{"formula": "tetragonal ZrO2", "sg": "P4_2/nmc, No. 137", "case": "uniaxial strain ∥ [001]: -0.5%", "xc": "DFT-PBE", "volume [Å³ per atom]": 11, "measured": "unstrained ZrO2 (P42/nmc): volume = 11.13 Å³/atom (diffraction)"}
{"formula": "tetragonal Ba4Zr2SnPbO12", "sg": "I4/mmm, No. 139", "xc": "DFT-PBEsol", "volume [Å³ per atom]": 15}
{"formula": "monoclinic PbSiBr6", "sg": "C2, No. 5", "xc": "MACE-MPA-0+D3(BJ) (machine-learned potential)", "volume [Å³ per atom]": 34}
{"formula": "orthorhombic NiCu3", "sg": "Cmmm, No. 65", "xc": "AM05", "volume [Å³ per atom]": 11}
{"formula": "monoclinic GeSi2O6", "sg": "C2, No. 5", "case": "+1.5% (100) biaxial strain", "xc": "rigid-ion Morse (force field)", "volume [Å³ per atom]": 14}
{"formula": "ZnCr2O4", "sg": "I41/amd", "xc": "DFT-PBEsol", "volume [Å³ per atom]": 10, "measured": "ZnCr2O4 (Fd-3m): volume = 10.32 Å³/atom (298 K, diffraction)"}
{"formula": "orthorhombic Zn7S6Se", "sg": "Imm2, No. 44", "xc": "DFT-PBEsol", "volume [Å³ per atom]": 20}
{"formula": "trigonal SnO2", "sg": "P3_221, No. 154", "xc": "DFT (r2SCAN)", "volume [Å³ per atom]": 17, "measured": "SnO2 (P42/mnm): volume = 11.97 Å³/atom (diffraction)"}
{"formula": "Hg2SO4", "sg": "P2/c", "case": "-3% biaxial strain in the (001) plane", "xc": "r2SCAN+D3(BJ)", "volume [Å³ per atom]": 16, "measured": "unstrained Hg2SO4 (P2/c): volume = 16.59 Å³/atom (295 K, diffraction)"}
{"formula": "rhombohedral SrSiSb", "sg": "R3, No. 146", "case": "at p = 0.5 GPa", "xc": "PET-MAD-S 1.6 (machine-learned potential)", "volume [Å³ per atom]": 30}
{"formula": "rhombohedral Li2TaNbO6", "sg": "R-3, No. 148", "case": "+0.8% (0001) biaxial strain", "xc": "SevenNet-l3i5 (machine-learned potential)", "volume [Å³ per atom]": 11}
{"formula": "monoclinic In3As2Sb", "sg": "Cm, No. 8", "xc": "DFT-PBE", "volume [Å³ per atom]": 32}
{"formula": "cubic VMn", "sg": "Pm-3m, No. 221", "xc": "DFT (r2SCAN)", "volume [Å³ per atom]": 12, "measured": "volume = 12.19 Å³/atom (diffraction)"}
{"formula": "monoclinic TiNb2MoC2", "sg": "Cm, No. 8", "xc": "DFT-PBEsol", "volume [Å³ per atom]": 13}
{"formula": "ilmenite-type MgSnO3", "sg": "R-3", "case": "-1% biaxial strain in the (0001) plane", "xc": "SevenNet-0+D3(BJ) (machine-learned potential)", "volume [Å³ per atom]": 11}
{"formula": "tetragonal TeSe", "sg": "P4/mmm, No. 123", "case": "uniaxial strain ∥ [110]: -0.75%", "xc": "DFT-PBEsol", "volume [Å³ per atom]": 26}
{"formula": "rhombohedral Ti2CN", "sg": "R-3m, No. 166", "xc": "DFT-PBE", "volume [Å³ per atom]": 10}
{"formula": "tetragonal TaNbS5", "sg": "I4mm, No. 107", "xc": "DFT (LDA)", "volume [Å³ per atom]": 33}
{"formula": "Pd2Ni2SiGe3", "sg": "Pm", "case": "+1.2% biaxial strain in the (001) plane", "xc": "DFT-PBE", "volume [Å³ per atom]": 15}
{"formula": "CaF2-type NiSi2", "xc": "DFT-PBE", "volume [Å³ per atom]": 13, "measured": "volume = 13.17 Å³/atom (diffraction)"}
{"formula": "body-centered cubic Sn", "case": "at p = 0.5 GPa", "xc": "DFT (LDA)", "volume [Å³ per atom]": 26, "measured": "Sn (I41/amd) at ambient pressure: volume = 27.05 Å³/atom (diffraction)"}
{"formula": "monoclinic MgZn5O6", "sg": "Cm, No. 8", "case": "-0.75% (001) biaxial strain", "xc": "MACE-MPA-0+D3(BJ) (machine-learned potential)", "volume [Å³ per atom]": 12}
{"formula": "tetragonal SnAl2HfO6", "sg": "P4/mmm, No. 123", "xc": "MACE-MPA-0 (machine-learned potential)", "volume [Å³ per atom]": 10}
{"formula": "L12 Pt3Ga", "xc": "PET-OMat-S (machine-learned potential)", "volume [Å³ per atom]": 15, "measured": "Pt3Ga (P4/mbm): volume = 14.76 Å³/atom (diffraction)"}
{"formula": "Cu2Mn2AsP", "sg": "P4mm", "xc": "DFT-PBEsol", "remark": "not the ground state", "volume [Å³ per atom]": 12}
{"formula": "MnRh", "sg": "Pm-3m", "xc": "DFT-PBEsol", "volume [Å³ per atom]": 13, "measured": "volume = 14.20 Å³/atom (diffraction)"}
{"formula": "orthorhombic BaCaSn2O6", "sg": "Amm2, No. 38", "xc": "SevenNet-l3i5 (machine-learned potential)", "volume [Å³ per atom]": 14}
{"formula": "orthorhombic Co2NiSi6", "sg": "Immm, No. 71", "case": "at p = 20 GPa", "xc": "DFT-PBE", "volume [Å³ per atom]": 12}
{"formula": "rhombohedral GaAlO3", "sg": "R-3, No. 148", "xc": "r2SCAN+D4", "volume [Å³ per atom]": 9}
{"formula": "rhombohedral Pd3In2", "sg": "R-3m, No. 166", "xc": "PET-OMat-S (machine-learned potential)", "volume [Å³ per atom]": 18}
{"formula": "Ba2ZnBiSb", "sg": "Ima2", "case": "-1.2% biaxial strain in the (100) plane", "xc": "PET-OMat-S (machine-learned potential)", "volume [Å³ per atom]": 37}
{"formula": "monoclinic Pd2PtCo3O6", "sg": "C2/m, No. 12", "case": "at p = 5 GPa", "xc": "DFT-PBE", "volume [Å³ per atom]": 10}